Computed values

## SnGeSeTe [Pmc21], sheet, 2 layers
DFT (PBEsol) results
calculated minimum direct band gap: 0.881 eV

## monoclinic In₃Ga₃Te₅Se [No. 6]
SevenNet-l3i5 (machine-learned potential) results
formation enthalpy: -0.27 eV atom⁻¹

## C54 RuAl₂, neutral Ru vacancy (VRu), supercell of 24 atoms
r2SCAN meta-GGA results
average nearest-neighbor outward relaxation at the defect site: -0.008 Å
maximum change in position of a host atom: 0.068 Å

## monoclinic Sn₂Ge₅Si₅ [No. 6], P-on-Si substitution (PSi) (site 3 of 5), substitution level 1/10
DFT (PBEsol) results
remark: doubtful
ΔE_sub: -0.13 eV

## trigonal ordered Sn₀.₁₂₅Ge₀.₇₅Si₀.₁₂₅ [No. 156], neutral Ge antisite on the Si site (GeSi), supercell of 32 atoms
DFT (PBEsol) results
average nearest-neighbor outward relaxation at the defect site: 0.033 Å
maximum change in position of a host atom: 0.036 Å

## tetragonal Ba₃Ge₂(100) [No. 96], film thickness 6.2 Å
PET-MAD-S 1.6 (machine-learned potential) results
surface formation energy: 0.46 J/m2

## monoclinic WTeMo₂O₁₂ [No. 8]
DFT (PBE) results
remark: doubtful: it includes the strain energy of another functional's geometry
mixing enthalpy with respect to Cmm2 WMoO₆ and Cmm2 TeMoO₆: -5.788 meV atom⁻¹

## CdZnSSe [R3m], neutral Cd-on-Zn antisite, 28-atom cell
DFT (PBEsol) results
average nearest-neighbor outward relaxation at the defect site: 0.153 Å
maximum change in position of a host atom: 0.154 Å

## orthorhombic sodium bismuth sulfide (NaBiS₂) [No. 43], (010) facet, film thickness 8.8 Å
DFT-LDA results
conduction band minimum below the vacuum level: 4.21 eV

## half-Heusler NiMnSb [F-43m], Cu substituting for Ni, 25% Cu
PW91 results
remark: doubtful: the average over energy may be far from the value at the Fermi level itself, and can even change the other way
spin polarization near EF: 51.84 %

## fluorite-type PtSn₂(111), film thickness 11.2 Å
AM05 results
remark: doubtful: it includes the strain energy of another functional's geometry
surface formation energy: 0.57 J/m2

## KLiTe [P4/nmm], under -1% of biaxial strain in the (001) plane
DFT (PBE) results
lattice parameter along the a axis: 4.795 Å
unit cell dimension c: 7.834 Å
measured: unstrained KLiTe (P4/nmm): a = 4.839 Å (Guinier X-ray powder diffraction)

## tetragonal HfZrSi₂O₈ [No. 119], neutral Si vacancy (VSi) (site 1 of 2), supercell of 36 atoms
DFT (PBE) results
total magnetization of the cell: 4 μB
highest spin moment of any atom: 0.700 μB

## rock salt magnesium sulfide(001), film thickness 7.8 Å
DFT-LDA results
calculated energy gap: 2.54 eV

## rhombohedral GeBi₂Te₄ [No. 160], 2D slab, 1-layer
DFT-LDA results
energy of cleavage: 0.34 J/m2

## monoclinic ordered Ge₀.₁₂₅Si₀.₈₇₅ [No. 6], neutral Si vacancy (VSi) (site 3 of 7), supercell of 32 atoms
DFT-LDA results
remark: doubtful: the moment doesn't fit the electron count, so bands are partly filled on this k-mesh
total magnetization of the cell: 0.519 μB
highest spin moment of any atom: 0.344 μB

## tetragonal CaMnFeP₂(100) [No. 119], film thickness 7.6 Å
DFT (PBE) results
remark: doubtful
WF: 3.66 eV

## rhombohedral Zr₄CN₃ [No. 166]
DFT (PBE) results
lattice parameter along the a axis: 3.271 Å
unit cell dimension c: 32.02 Å

## monoclinic Bi₃SbTe₆ [No. 6], 2D slab, 1-layer
DFT-LDA results
calculated energy gap: 0.83 eV

## triclinic ordered Ga₂Te₂.₅S₀.₅ [No. 1]
DFT-LDA results
remark: doubtful: it includes the strain energy of another functional's geometry
mixing enthalpy with respect to Cc Ga₂S₃ and Cc Ga₂Te₃: 20.78 meV atom⁻¹

## wurtzite aluminum phosphide(101̄0), film thickness 10.0 Å
PBEsol+D3 results
remark: doubtful: it includes the strain energy of another functional's geometry
surface formation energy: 1.04 J/m2

## 2H-WSSe
r2SCAN meta-GGA results
calculated minimum direct band gap: 1.774 eV
measured: WSSe (alloy, P63/mmc): optical gap 1.77 eV (1 layer, micro-photoluminescence peak)

## silver (Ag), (111) facet, film thickness 4.8 Å
PBE+D3(BJ) results
WF: 4.45 eV
measured: work function 4.5 eV (single crystal, (111) face, 298 K, UPS secondary electron cutoff)

## trigonal PbSn₂C₃ [No. 156], In-on-Sn substitution (InSn) (site 2 of 2), substitution level 1/8
WC results
remark: doubtful: it includes the strain energy of another functional's geometry
ΔE_sub: 0.88 eV